Crystal	Space group	System	Functional	Remark	Result	expt.
Sn2PtS4Se2	C2/m	+0.5% equibiaxial strain in (100)	r2SCAN+D3(BJ)	-	length of lattice vector a 12.99 Å; lattice parameter b 3.702 Å; c 8.893 Å; crystal density 5.797 g cm⁻³; average nearest-neighbor distance 2.483 Å; min. S–1NN distance 2.386 Å	-
CdZn3W4O16	P2	(100)-plane biaxial strain: +2%, cell clamped out of plane	HSE06	-	calculated energy gap 4.41 eV	-
ZrPdGe	P6_3mc	-	PET-MAD-S 1.6 (machine-learned potential)	-	modulus of rigidity (Hill average) 55.28 GPa; VRH-averaged elastic modulus E 146.4 GPa; elastic modulus C11 227.5 GPa; elastic modulus C12 139.7 GPa; elastic modulus C13 93.08 GPa; elastic modulus C33 171.3 GPa	-
MgCd3S2Te2	Fmm2	-	HSE06	-	calculated Eg (direct) 1.704 eV	-
Bi2S3	R-3c	+0.8% [0001] uniaxial strain	SevenNet-0 (machine-learned potential)	-	V/N 28.1 Å³/atom	unstrained Bi2S3 (Pnma): volume 25.35 Å³/atom (diffraction)
MnCoPtNi	Pmmm	+1.5% equibiaxial strain in (001)	r2SCAN	-	frequency of the lowest Γ-point optical mode (negative values denote imaginary frequencies) 149.5 cm⁻¹	-
LiIn5	P4/mmm	-	LDA	-	average DOS within approximately ±0.2 eV of the Fermi level 0.456 states/eV per atom	-
RuNiCuGa	F-43m	-	LAK	-	ΔHf -0.09 eV atom⁻¹	-
TiTa2Nb3	P4/mmm	-	PBEsol	without LO-TO splitting	highest phonon wavenumber at q = 0 (without LO–TO splitting) 209 cm⁻¹	-
Ba2FeH6	Fm-3m	-	PBEsol	doubtful	electron band mass 1.19 mₑ	-
InGa2AlAs4	Pmm2	-	MACE-MPA-0 (machine-learned potential)	without LO-TO splitting	highest phonon wavenumber at q = 0 (without LO–TO splitting) 333 cm⁻¹	-
NaRuF6	P312	-	GW (G0W0@HSE06)	-	calculated energy gap 6.44 eV	-
Ba2CdBi2	Cmc2_1	-	r2SCAN	-	isotropic aggregate VS 1.539 km/s; Debye temperature from elastic constants 148.6 K	-
Rb2CaCl2I2	I4/mmm	at 6 GPa	B3LYP	-	calculated Eg (direct) 5.562 eV	-
NaCd2AlS4	I-42m	-	PBEsol	-	calculated energy gap 1.93 eV	-
CsK3S2	P-4m2	-	PBEsol	-	B0 19 GPa	-